First-principles data

Task: estimate the HSE result for CaCdCu4O6 (No. 25).
Answer: volume per atom 12.1 Å^3/atom

Task: estimate the GGA-PBEsol result for TiV3 (P4/nmm).
Answer: D(E) averaged from about 0.2 eV below to about 0.2 eV above E_F 1.711 states/eV per atom

Q: What does HSE give for Ga5AlP4As2 (P3m1) (+1% uniaxial strain along [11-20])?
A: The lowest optical phonon frequency at Γ (imaginary shown as negative) is 45.17 cm-1.

Q: What does GFN1-xTB (tight binding) give for Ga4AlBP6 (P3m1)?
A: The lowest optical phonon frequency at Γ (imaginary shown as negative) is 47.07 cm-1.

Q: What does AM05 give for Nb4Mn (No. 87) (biaxially strained by +3% in the (001) plane)?
A: The D(E) averaged from about 0.2 eV below to about 0.2 eV above E_F is 0.913 states/eV per atom.

Q: What does PET-OMat-S (machine-learned potential) give for PbO (No. 198)?
A: The volume per atom is 20.9 Å^3/atom.
In the lab, PbO (P4/nmm) shows a volume of 19.64 Å³/atom (2 K, diffraction).

Task: estimate the r²SCAN result for WTi4 (No. 12) (keeping the WMo4 lattice).
Answer: D(E) averaged from about 0.2 eV below to about 0.2 eV above E_F 1.260 states/eV per atom

Q: What does r²SCAN give for Ba5SrS2Se4 (No. 12)?
A: The formation energy per atom is -2.40 eV/atom.

Task: estimate the HSE result for LaY3O (No. 123) (remark: doubtful: the cell and its end members may not have kept one structure).
Answer: E_mix (ref. La4O and Y4O, both Pm-3m) -51.46 meV/atom

Task: estimate the r²SCAN result for Sn7Si3 (R3m).
Answer: K_0 52 GPa

Q: What does GGA-PBEsol give for GaBNP (No. 156) (biaxially strained by -2.4% in the (0001) plane)?
A: The calculated lowest direct band-gap energy E_dir is 0.454 eV.

Q: What does PET-OMat-S (machine-learned potential) give for Sc2SiTe (No. 166) (biaxially strained by +1% in the (10-10) plane)?
A: The volume per atom is 23.4 Å^3/atom.

Task: estimate the GGA-PBEsol result for ZrTiFeAl3 (No. 160).
Answer: transverse wave speed c_T in a polycrystalline solid 4.188 km/s and Debye temperature derived from elastic moduli 553.2 K

Task: estimate the PBEsol+DMFT result for full-Heusler MnCo2Si (+1% biaxial strain in (001), no Poisson relaxation).
Answer: calculated energy band gap 0.00 eV
In experiments on unstrained MnCo2Si (full-Heusler, Fm-3m), the band gap is 0 eV (metallic, no gap).

Q: What does r2SCAN+rVV10 give for Fe6BSi2 (No. 189)?
A: The D(E) averaged from about 0.4 eV below to about 0.4 eV above E_F is 0.415 states/eV per atom, the DOS spin polarization near E_F is -54.36 % and the maximum local spin moment is 2.490 μ_B.

Task: estimate the HSE result for La2AsTe (No. 123) (remark: without LO-TO splitting).
Answer: highest optical phonon frequency at Γ 174 cm-1

Q: What does MACE-MPA-0 (machine-learned potential) give for Cd4S2SeTe (No. 8)?
A: The K_0 is 42 GPa.

Q: What does GGA-PBEsol give for VZr2 (No. 191) (remark: without LO-TO splitting)?
A: The highest optical phonon frequency at Γ is 188 cm-1.

Q: What does rVV10 give for TiCu4Al3 (No. 139)?
A: The formation energy per atom is -0.21 eV/atom.

Task: estimate the r²SCAN result for InGaN2 (No. 156).
Answer: unit-cell parameter a 3.365 Å, cell length c 5.510 Å, theoretical density 6.532 g/cc, average nearest-neighbor distance 1.998 Å, shortest bond length from In to its first coordination sphere 2.107 Å and longest In–X distance (X = first-shell neighbor) 2.178 Å

Q: What does GGA-PBEsol give for CsRbTlInO4 (No. 10)?
A: The static dielectric constant is 14.4.

Q: What does MACE-MPA-0 (machine-learned potential) give for Co7Cu (No. 225)?
A: The lowest optical phonon frequency at Γ (imaginary shown as negative) is 101.2 cm-1.

Task: estimate the LDA result for TaMo2N3 (R32) (remark: doubtful: it includes the strain energy of another functional's geometry).
Answer: E_mix (ref. MoN and TaN, both P-6m2) -4.500 meV/atom

Task: estimate the r²SCAN result for BeTe (No. 136) (remark: without LO-TO splitting).
Answer: highest optical phonon frequency at Γ 504 cm-1
In the lab, BeTe (F-43m) shows a highest zone-centre phonon of 461 cm⁻¹ (film, Raman scattering).